DFT results

[HSE06+D3(BJ)] Gd2In2Se5S (Cm): heat of formation = -1.3 eV/atom
[DFT (LDA)] PdV (P4/nmm, #129), on the lattice of TaPd (remark: doubtful): average Fermi velocity = 2.304 10⁵ m/s
[DFT (LDA)] Au₆SrF₈ (R-3, #148) (remark: doubtful: it includes the strain energy of another functional's geometry): heat of formation = -1.1 eV/atom
[DFT-PBEsol] Ta2AlC MAX phase (P63/mmc), -1.2% biaxial strain in the (10-10) plane: lowest Γ-point phonon frequency excluding acoustic modes (imaginary reported as negative) = 66.93 cm^-1
[DFT-PBEsol] AuCrSc₂C (P4/mmm, #123), at 4 GPa: volume = 15 Å³/atom
[DFT-r2SCAN] wurtzite cadmium selenide, at 2 GPa: lattice parameter a = 4.291 angstrom, c = 7.005 angstrom, ρ_calc = 5.690 g/cm3, mean distance to the closest neighbouring atom = 2.626 angstrom, shortest Cd–neighbor distance in the first coordination shell = 2.626 angstrom, maximum first-shell Cd–neighbour separation r_max = 2.631 angstrom; vs expt.: CdSe (P63mc) at ambient pressure: a = 6.05 Å, density 5.74 g/cm³ (300 K)
[PET-OMat-S (machine-learned potential)] CoZrSi₂ (R-3m, #166): elastic tensor component C44 = 94.04 GPa, Voigt-Reuss-Hill Poisson ratio ν_VRH = 0.248, longitudinal sound velocity vl (polycrystalline) = 7.039 km/s, aggregate shear-wave velocity VS = 4.075 km/s, Debye temperature from elastic constants = 550.7 K
[DFT-HSE06] CuNiRuTa (Pmmm, #47), -1.6% biaxial strain in the (001) plane: lowest Γ-point phonon frequency excluding acoustic modes (imaginary reported as negative) = 127.4 cm^-1
[HISS] Al₂BeTe₃Se (P1, #1), +1.5% uniaxial strain along [100]: theoretical bandgap = 2.7 eV
[DFT-r2SCAN] In2GaP2As (C2): heat of formation = -0.4 eV/atom
[HSE06+D3] LuHTeSe (Pm): ρ_calc = 5.998 g/cm3, mean distance to the closest neighbouring atom = 2.223 angstrom, lattice parameter a = 5.784 angstrom, b-axis lattice constant = 4.180 angstrom, c = 8.763 angstrom, cell angle beta (conventional cell) = 91.43 deg
[DFT-HSE06] scheelite-type lutetium orthovanadate, +0.5% biaxial strain in the (110) plane: theoretical direct band gap = 4.149 eV; vs expt.: unstrained LuVO4 (I41/amd): band gap 3.76 eV (optical absorption)